Calculated properties

Q: What does GGA-PBEsol give for a N substitutional on C (next to 4 Si) in TiSi₂C₃ (P6₃mc) (5.56% N doping) (remark: doubtful)?
A: The net spin magnetization integrated over the cell is 0.441 μB and the maximum site-projected spin moment is 0.057 μB.

Task: estimate the GGA-PBEsol result for In2Si2O7 (C2/m).
Answer: lattice parameter a 6.634 angstrom, b-axis lattice constant 8.659 angstrom and length of lattice vector c 4.731 angstrom
Measurements on In2Si2O7 (C2/m) find a = 6.626, b = 8.604, c = 4.707 Å (single crystal, 300 K, single-crystal X-ray diffraction, on the paper's own axes).

Task: estimate the PBE+D3(BJ) result for a sheet of Bi2Sb2Se3Te3 (Cm) (1 layer).
Answer: cleaving energy 0.45 J m-2

Q: What does GGA-PBEsol give for a W substitutional on Mo in Mg₂MoN₂Cl (P6̄m2) (substituted fraction x = 1/4) (remark: doubtful)?
A: The DOS near EF (about ±0.4 eV) is 0.410 states/eV per atom.

Q: What does HSEsol give for a two-dimensional crystal of TaReS₄ (Pm) (number of layers: 2) (remark: doubtful)?
A: The valence band maximum below the vacuum level is 5.82 eV.

Q: What does BLYP give for the (101̄0) surface plane of 2H-AlP (thickness t = 10.0 Å) (remark: doubtful: it includes the strain energy of another functional's geometry)?
A: The surface energy is 0.69 J m-2.

Q: What does GGA-PBE give for the (010) surface of GaAl3N4 (Cm) (4.7 Å film) (remark: doubtful: it includes the strain energy of another functional's geometry)?
A: The surface energy is 2.20 J m-2.

Q: What does GGA-PBE give for the (100) surface plane of PdNiGe₂ (Pmn2₁) (thickness t = 3.5 Å) (remark: doubtful: it includes the strain energy of another functional's geometry)?
A: The surface energy is 0.97 J m-2.

Task: estimate the PBE+D3(BJ) result for a two-dimensional crystal of AlCl₃ (C2/m) (number of layers: 2).
Answer: electron affinity 2.51 eV

Task: estimate the LDA result for the (010) surface plane of HfZrPdPtSi₂ (Pmc2₁) (thickness t = 22.6 Å).
Answer: workfunction 3.51 eV

Q: What does GGA-PBEsol give for Au2In4Ag3Sn (Amm2) (remark: doubtful: the cell and its end members may not have kept one structure)?
A: The ΔH_mix relative to AuIn₂Sn₂ (Fmm2) and AuIn₂Ag₂ (Fmm2) is 18.19 meV per atom.

Q: What does r²SCAN give for a two-dimensional crystal of PbSb₂Te₄ (R3̄m) (number of layers: 2)?
A: The valence band maximum below the vacuum level is 4.89 eV.

Q: What does CHGNet 0.3.0 (machine-learned potential) give for VMo2NbO8 (Cmm2) (remark: doubtful: it relaxed to a cell whose proportions differ from the given one's by over 8%)?
A: The V/N is 11.9 Å^3/atom.

Task: estimate the GGA-PBEsol result for Ni₂GeSi (P2₁).
Answer: heat of formation -0.35 eV atom⁻¹

Task: estimate the r2SCAN+D3(BJ) result for In₅GaTe₃Se₃ (Cm).
Answer: V/N 32.0 Å^3/atom

Task: estimate the r²SCAN result for a C substitutional on B in hexagonal ReB₂ (substituted fraction x = 1/16).
Answer: lattice parameter a 2.900 angstrom, length of lattice vector c 7.461 angstrom, avg. dopant–NN distance (3 neighbors) 1.786 angstrom and ΔV_atom/V_atom -0.580 %